Computed values

[PET-MAD-S 1.6 (machine-learned potential)] magnesium zinc oxide MgZnO2 (space group No. 59), (100) plane strained biaxially by +1%: strain energy = 2.122 meV atom⁻¹, direction-averaged in-plane stress σ_ip (positive for tension) = 3.484 GPa
[MACE-MPA-0 (machine-learned potential)] rubidium gallium hydride RbGaH (space group No. 166) (remark: doubtful: it relaxed to a cell whose proportions differ from the given one's by over 8%): volume = 24.8 Å3/atom
[TASK] In2B2PAs3 (space group No. 8): hole eff. mass (directional harmonic avg.) = 0.212 mₑ
[MACE-MPA-0 (machine-learned potential)] Sr2MnO2F2 (space group No. 139) (remark: not the ground state; doubtful: it relaxed to a cell whose proportions differ from the given one's by over 8%): volume = 15.6 Å3/atom
[PBEsol] chromium diboride (space group No. 166): volume = 7.7 Å3/atom [experiment: CrB2 (P6/mmm): volume 7.82 Å³/atom (diffraction)]
[r2SCAN] Zn6SeSTe4 (space group I222), -2.4% biaxial strain in the (010) plane, other dimensions held: calculated E_g^dir = 1.051 eV
[r2SCAN] CoAuBi3 intermetallic (space group No. 11), (001) plane strained biaxially by +1%: lattice parameter a = 7.845 Å, b = 4.086 Å, unit-cell parameter c = 7.887 Å, density ρ = 11.73 g cm⁻³, avg. NN distance r_NN = 2.738 Å, min. Bi–1NN distance = 2.675 Å
[MS0] Al5As2Sb3 (space group No. 119), (001) plane strained biaxially by -2%: volume = 26.4 Å3/atom